Simulation summary

r2SCAN predicts that cupric telluride (CuTe) [F-43m] has a cell volume per atom of 24.9 A^3/atom. Measurements on CuTe (Pmmn) find a volume of 21.37 Å³/atom (diffraction). isotropic Eliashberg theory in PBEsol predicts that ScZr2Sn [P4/mmm] has an isotropic Migdal–Eliashberg critical temperature of 6.5 K. r2SCAN+rVV10 predicts that CsScSn2O6 [Immm] has a G of 29.8 GPa and a Young's modulus of elasticity of 77.7 GPa. r2SCAN+D4 gives ordered PSBr0.5Cl0.5 [Pmn2_1] a cell volume per atom of 28.3 A^3/atom. r2SCAN gives YGeSbO6 [P312] a smallest direct gap of the r2SCAN band structure underlying the model of 4.74 eV. r2SCAN+rVV10 gives BaMg2P2 [P-3m1] an electron Fröhlich coupling constant α of 0.97, an Eb of the large electron polaron of 34.6 meV, a hole Fröhlich coupling constant α of 1.09, a large hole polaron binding energy of 39.1 meV, an average energy of the polar LO modes of 35 meV and a static dielectric constant used in the polaron calculation of 14.0. r2SCAN+rVV10 predicts that KLu2F7 [Cmmm] has a formation energy per atom of -4.15 eV/atom. r2SCAN predicts that Hf2CP [P6_3/mmc] has a net spin moment of 0.00 μB/atom. r2SCAN, from the optical spectrum gives RaBaPt [R3m] (wavelength: 633, thickness: 10) a Drude plasma energy ħω_p of 2.48 eV. HSE06 gives Sn2GeBr6 [R-3m] a calculated electronic band gap of 2.47 eV. PBEsol with the coupling to phonons gives SrLa5Cd2 [P4/mmm] an electronic specific heat coefficient γ of 53.41 mJ/(mol K²). r2SCAN predicts that Sr3WO6 [P21/c] has an optical permittivity ε_opt of 3.91, a lowest optical phonon frequency at Γ of 70 1/cm, a highest phonon frequency at Γ with the non-analytical term correction of 799 1/cm and a mean infrared-active phonon frequency of 143 1/cm.